Computed values

hcp Sc (P63/mmc) / r2SCAN+rVV10 / V/N 24.7 A^3/atom; vs measured: volume = 24.97 Å³/atom (diffraction)
Hf3WN6 (Cmc2_1) / r²SCAN / V/N 12.2 A^3/atom
Dy9Al5S21 (R3) / r²SCAN / V/N 20.9 A^3/atom
ordered CdSe0.5S0.5 (P3m1) / HSE06 / V/N 27.2 A^3/atom